DFT results

| Formula | Space group | Case | Functional | Result | experiment |
|---|---|---|---|---|---|
| manganese gallium silicide (MnGa2Si3) | Pmm2, No. 25 | - | r2SCAN meta-GGA | maximum local moment m_max 3.62 μ_B; saturation magnetisation μ_0M_s 0.03 T; Fermi-level spin polarization magnitude 3 %; energy of the lowest non-ferromagnetic order relative to the ferromagnetic state -17 meV per magnetic atom | - |
| Ba-Sn compound Ba2Sn | Fm-3m, No. 225 | - | HSE06 hybrid DFT | theoretical direct band gap 0.53 eV | - |
| Zr-Ti-Mn compound ZrTiMn4 | P6_3mc, No. 186 | double counting: fixed, bands: r2scan, kelvin: 600 | r2SCAN+DMFT at 600 K with a fixed double counting, paramagnetic | DMFT gap in the paramagnetic phase 0.0 eV; DMFT mass renormalization 1.41; γ_DMFT per f.u. 24.4 mJ/(mol K²); maximum persistent local moment μ_loc (one Cartesian component, paramagnetic DMFT) 0.47 μ_B; largest equal-time local moment along one axis in DMFT 2.03 μ_B | - |
| NaLiS | P-62m | - | r2SCAN+rVV10 | cell volume per atom 17.0 Å³ per atom | - |
| gold gallium zirconium oxide (AuGaZrO4) | P4/nmm, No. 129 | - | r2SCAN meta-GGA | formation energy from the elements -2.12 eV/atom | - |
| Na2Si | P3121 | - | r2SCAN meta-GGA | net spin moment 0.00 μB per atom | - |
| Au2SbI | P-1 | - | r2SCAN+rVV10 | net spin moment 0.00 μB per atom | - |
| Al3SbAs2 | Imm2 | - | AFQMC on cohesion (with the RPA's size correction) | auxiliary-field QMC cohesive energy E_coh 3.75 eV/atom; correlation fraction of the cohesive energy (E_coh^corr/E_coh) 43 % | - |
| Hg4Se3IF | P-43m | - | r2SCAN+rVV10 | mass per unit volume 7.61 g/cm3; energy above the lowest-energy combination of other phases 85 meV atom⁻¹; E_coh per atom 1.94 eV/atom; total density of states (TDOS) at E_F 0.00 per eV per atom | - |
| W3Mn2C | P4132 | - | r2SCAN meta-GGA | modulus of elasticity in shear 117 GPa; E-modulus 301 GPa | - |
| LuZrO3F | P2_1, No. 4 | - | r2SCAN meta-GGA | cell volume per atom 12.0 Å³ per atom | - |
| CuCd2O3 | Immm | - | r2SCAN+U | mass per unit volume 7.73 g/cm3; energy above the lowest-energy combination of other phases 103 meV atom⁻¹ | - |
| SrMn(CO3)2 | R-3 | - | r2SCAN+U | mass per unit volume 3.59 g/cm3; energy above the lowest-energy combination of other phases 19 meV atom⁻¹ | - |
| calcium magnesium telluride (CaMg2Te3) | Cmc2_1, No. 36 | - | r2SCAN meta-GGA | formation energy from the elements -1.25 eV/atom | - |
| silver titanium niobium oxide (AgTiNbO5) | P2_1/c, No. 14 | - | r2SCAN meta-GGA | formation energy from the elements -2.53 eV/atom | - |
| GeS2 | Pca21 | - | r2SCAN+rVV10 | cell volume per atom 23.3 Å³ per atom | GeS2 (I-42d): volume = 22.88 Å³/atom (diffraction) |
| Re2Ru3Ir7 | Amm2 | - | the RPA on formation and cohesion (on r2SCAN's orbitals) | formation energy in the random phase approximation -0.16 eV/atom; cohesive energy in the random-phase approximation 7.34 eV/atom | - |
| francium rubidium scandium fluoride (Fr2RbScF6) | Fm-3m, No. 225 | - | r2SCAN meta-GGA | formation energy from the elements -3.54 eV/atom | - |
| GdSI | Pmmn, No. 59 | - | DFT (PBEsol) | magnetization μ_0M (PBEsol) 0.00 T | - |
| LiNbO3-type FeScO3 | R3c, No. 161 | - | HSE06 hybrid DFT | mean AM spin splitting at the HSE06 level 0.029 eV | - |
| zinc tin oxide (ZnSnO) | P3m1, No. 156 | - | r2SCAN+rVV10 | cell volume per atom 16.8 Å³ per atom | - |
| calcite-type strontium carbonate | R-3c, No. 167 | - | r2SCAN+U | net spin moment 0.00 μB per atom | - |
| zinc tin oxide (Zn4SnO5) | Pmn2_1, No. 31 | - | r2SCAN+rVV10 | theoretical direct band gap 1.87 eV | - |
| LiGaO2 | I-42d | - | r2SCAN+rVV10 | cell volume per atom 10.6 Å³ per atom | LiGaO2 (Pna21): volume = 10.75 Å³/atom (diffraction) |
| YFe2B2 | I4/mmm | - | DFT (PBEsol) | cell volume per atom 11.8 Å³ per atom | - |
| LiHg2InS4 | I-4 | - | r2SCAN+rVV10 | formation energy from the elements -0.66 eV/atom | - |
| Th11Os14Ta4B2O20 | I4/mmm, No. 139 | - | r2SCAN meta-GGA | mass per unit volume 13.81 g/cm3; energy above the lowest-energy combination of other phases 47 meV atom⁻¹; E_coh per atom 8.04 eV/atom; total density of states (TDOS) at E_F 0.29 per eV per atom | - |
| copper zinc gallium sulfide (CuZnGaS3) | C222_1, No. 20 | - | r2SCAN meta-GGA | first-step gravimetric O2 capacity 4.1 % | - |
| Hf3Pd4P4 | Pm | - | r2SCAN meta-GGA | cell volume per atom 16.6 Å³ per atom | - |
| molybdenum chromium carbide (Mo3CrC3) | Pmm2, No. 25 | - | r2SCAN meta-GGA | maximum local moment m_max 2.25 μ_B; saturation magnetisation μ_0M_s 0.01 T; Fermi-level spin polarization magnitude 8 % | - |
| Ca-Mg-Pb compound CaMgPb | Pnma, No. 62 | - | r2SCAN meta-GGA | formation energy from the elements -0.58 eV/atom | - |
| Ga2IrO5 | P-1 | - | r2SCAN meta-GGA | formation energy from the elements -1.52 eV/atom | - |